Calculations on CaBi2SnO8 in Cmmm with r2SCAN yield a bulk modulus of 145 GPa.
With r2SCAN+rVV10, we obtain for C<sub>20</sub>H<sub>32</sub>Cl<sub>9</sub>In<sub>3</sub>P<sub>4</sub> in P1, No. 1 a bulk modulus of 10 GPa.
Calculations on AgGeIrO<sub>6</sub> in C2/c, No. 15 with r2SCAN yield a bulk modulus of 113 GPa.
Calculations on La<sub>2</sub>MnZnAs<sub>2</sub>O<sub>2</sub> in P-4m2, No. 115 with r2SCAN yield a bulk modulus of 75 GPa.
Calculations on VCoPt<sub>2</sub> in P4/mmm, No. 123 with r2SCAN yield a bulk modulus of 218 GPa.
With r2SCAN, we obtain for Ag<sub>2</sub>CuP<sub>2</sub>O<sub>7</sub> in C2/c, No. 15 a bulk modulus of 57 GPa.
Calculations on Ce2AlGe6 in C2/m with r2SCAN yield a bulk modulus of 73 GPa.
Calculations on C12H12Cl4N2O2Pu in P-1 with r2SCAN+rVV10 yield a bulk modulus of 18 GPa.
With r2SCAN+U, we obtain for beta-Ni2As2O7 in C2/m a bulk modulus of 134 GPa.
Calculations on Cu5In in P-62m with r2SCAN yield a bulk modulus of 135 GPa.
With r2SCAN, we obtain for AgMgRuF<sub>6</sub> in P-31c, No. 163 a bulk modulus of 56 GPa.
With r2SCAN, we obtain for IrCu<sub>5</sub>Al<sub>6</sub> in Immm, No. 71 a bulk modulus of 153 GPa.
With r2SCAN, we obtain for SrScMgPt2 in I-4m2 a bulk modulus of 82 GPa.
With r2SCAN, we obtain for Ba2Au6ZnAl in R-3m a bulk modulus of 69 GPa.
Calculations on AsP<sub>2</sub>O<sub>7</sub> in P1, No. 1 with r2SCAN yield a bulk modulus of 51 GPa.
Calculations on MgZn<sub>2</sub>CrN<sub>4</sub> in Pmn2<sub>1</sub>, No. 31 with r2SCAN yield a bulk modulus of 157 GPa.
Calculations on barium germanate (BaGeO<sub>3</sub>) in C2/c, No. 15 with r2SCAN yield a bulk modulus of 73 GPa.
With r2SCAN, we obtain for NbAuGa2 in P4/mmm a bulk modulus of 152 GPa.
Calculations on LaCoAl<sub>4</sub>Si<sub>2</sub> in P4/mmm, No. 123 with r2SCAN yield a bulk modulus of 105 GPa.
Calculations on Sr<sub>2</sub>PdGa<sub>2</sub> in C2/m, No. 12 with r2SCAN yield a bulk modulus of 43 GPa.
With r2SCAN, we obtain for FeAlGe in I4mm, No. 107 a bulk modulus of 134 GPa.
Calculations on TmZnGa in P6<sub>3</sub>/mmc, No. 194 with r2SCAN yield a bulk modulus of 85 GPa.
Calculations on Pd<sub>2</sub>SnS<sub>3</sub> in P-3m1, No. 164 with r2SCAN yield a bulk modulus of 55 GPa.
With r2SCAN, we obtain for Rh<sub>5</sub>Ga<sub>4</sub>Al in P4/mmm, No. 123 a bulk modulus of 212 GPa.
With r2SCAN, we obtain for FeB-type NdPt a bulk modulus of 101 GPa.
With r2SCAN, we obtain for Zr<sub>2</sub>Mo<sub>2</sub>C<sub>3</sub> in C2/m, No. 12 a bulk modulus of 217 GPa.
As measured, ZrTiO4 (columbite-type (alpha-PbO2), disordered cations, Pbcn) has a bulk modulus of 144 GPa (ceramic, 300 K, high-pressure x-ray diffraction). With r2SCAN, we obtain for zirconium titanate (ZrTiO<sub>4</sub>) in P2<sub>1</sub>2<sub>1</sub>2, No. 18 a bulk modulus of 208 GPa.
Calculations on PdPtAuSn in I-4m2 with r2SCAN yield a bulk modulus of 168 GPa.
Calculations on Sc<sub>5</sub>CP<sub>2</sub> in Pbam, No. 55 with r2SCAN yield a bulk modulus of 102 GPa.
With r2SCAN, we obtain for ScHf2Co3 in P4/mmm a bulk modulus of 136 GPa.
Calculations on KGeON in Pca2<sub>1</sub>, No. 29 with r2SCAN yield a bulk modulus of 82 GPa.
Calculations on Ca<sub>5</sub>AuSi<sub>2</sub> in I4/mcm, No. 140 with r2SCAN yield a bulk modulus of 43 GPa.